PBE gives Pt3CuAl4 (R3, no. 146) a calculated density of 10.71 g/cm^3, a mean nearest-neighbour distance of 2.583 Å, a lattice parameter along the a axis of 6.918 Å, a length of lattice vector c of 8.491 Å and an average distance from the Cu site to its 7 nearest neighbors of 2.624 Å.
PBEsol gives YScLa2O6 (P-3m1) (remark: doubtful) a reciprocal of the direction-averaged inverse hole effective mass of 2.781 mₑ.
Experiment gives K2TeCl6 (Fm-3m) at ambient pressure a volume of 28.96 Å³/atom (diffraction). PET-OMat-S (machine-learned potential) predicts that K2TeCl6 (potassium hexachlorotellurate(IV)) (Fm-3m, no. 225) (P = 1 GPa) has a cell volume per atom of 29 Å³ per atom.
LAK gives SnGe (P63mc, no. 186) a cell volume per atom of 31 Å³ per atom.
Measurements on Au (Fm-3m) find a volume of 16.96 Å³/atom (diffraction). PBEsol predicts that Au (Fm-3m) has a cell volume per atom of 17 Å³ per atom.
PBE predicts that PdCoNi2 (F-43m) has a mean density of states in a window of roughly ±0.2 eV centred on EF of 1.362 states/eV per atom, an average electron speed at the Fermi level of 2.167 10⁵ m/s, a spin polarisation near the Fermi level of -79.17 % and a highest spin moment of any atom of 2.078 μB.
PBE+D3(BJ) gives BiSbTe3 (R3m) a lattice parameter along the a axis of 4.330 Å, a length of lattice vector c of 30.04 Å, a calculated density of 7.285 g/cm^3 and a mean nearest-neighbour distance of 3.063 Å.
PBE gives RbBa2PCl2 (P-6m2, no. 187) (using the CsBa2PCl2 cell parameters) a calculated VBM–CBM gap of 1.2 eV.
PBEsol predicts that Mg3Zn5O8 (P3m1) (P3m1 order with 12% unlike pairs) has a heat of formation of -1.9 eV per atom.
RPBE gives LiSrGaP2 (I-4m2) a heat of formation of -0.7 eV per atom.
PBEsol+D3(BJ) gives elpasolite cesium lithium lanthanum chloride (P = 2 GPa) a lowest ω_opt(Γ) (< 0 if imaginary) of 19.39 1/cm.
PBE gives Ni5Au2 (C2/m, no. 12) a lattice parameter along the a axis of 8.378 Å, a lattice constant b of 3.661 Å, a length of lattice vector c of 5.965 Å, a calculated density of 12.61 g/cm^3, a mean nearest-neighbour distance of 2.592 Å and a conventional unit-cell parameter β of 98.37 degrees.
When WS2 (R3m) is measured, the volume is 17.74 Å³/atom (diffraction). LDA predicts that 3R-WS2 (R3m) has a cell volume per atom of 17 Å³ per atom.
PBE+U predicts that RbNiSn3O8 (Cm, no. 8) has a cell volume per atom of 14 Å³ per atom.
PBE predicts that MgZn2HgSe4 (Pmm2, no. 25) has a lattice parameter along the a axis of 4.181 Å, a lattice constant b of 8.331 Å, a length of lattice vector c of 5.988 Å, a calculated density of 5.346 g/cm^3, a mean nearest-neighbour distance of 2.534 Å and a shortest Mg nearest-neighbour distance of 2.586 Å.
PBEsol predicts that Si6C5Ge (Cm, no. 8) (+1.6% uniaxial deformation along [001], cell otherwise fixed) has a mean density of states in a window of roughly ±0.4 eV centred on EF of 0.088 states/eV per atom, an elastic strain energy of 3.116 meV atom⁻¹ and a uniaxial normal stress (compression negative) of 5.339 GPa.
PBEsol predicts that YGa2AlN4 (Pm, no. 6) has a me* of 0.19 mₑ.
PBE gives CaSrSn2O6 (P4/mmm, no. 123) (remark: doubtful: it includes the strain energy of another functional's geometry) a heat of formation of -2.0 eV per atom.
LDA gives In3As2Sb (I-4m2, no. 119) a heat of formation of -0.2 eV per atom.
optB88-vdW gives Ti2Nb3N5 (C2/m, no. 12) (+2% uniaxial deformation along [100], cell otherwise fixed) a mean density of states in a window of roughly ±0.2 eV centred on EF of 0.439 states/eV per atom.
r2SCAN predicts that Zr2CN (P4/mmm, no. 123) (ε_biax = +3% in the (100) plane) has a mean density of states in a window of roughly ±0.2 eV centred on EF of 0.255 states/eV per atom, an average electron speed at the Fermi level of 8.152 10⁵ m/s, an elastic strain energy of 36.39 meV atom⁻¹ and an average of the two in-plane principal stresses (tension taken as positive) of 14.76 GPa.
SCAN gives CdMnZnS3 (Imm2, no. 44) (ε_biax = +1.5% in the (001) plane) a total magnetic moment per atom of 0.0 μB/atom.
PBE predicts that NaLiV2O4 (P-3m1) has a stiffness matrix element C13 of 44.21 GPa, a stiffness matrix element C33 of 311.8 GPa, a stiffness matrix element C44 of 80.89 GPa, a Poisson's ratio (Voigt–Reuss–Hill average) of 0.216, a longitudinal wave velocity of the polycrystalline aggregate of 8.311 km s⁻¹ and a shear sound speed (polycrystalline) of 5.004 km s⁻¹.
Measurements on Mg3Sb2 (P-3m1) find a density of 3.99 g/cm³. r2SCAN gives Mg3Sb2 (trimagnesium diantimonide) (Pn-3m, no. 224) a calculated density of 3.624 g/cm^3, a mean nearest-neighbour distance of 2.866 Å, a lattice parameter along the a axis of 6.619 Å and an average distance from the Mg site to its 4 nearest neighbors of 2.866 Å.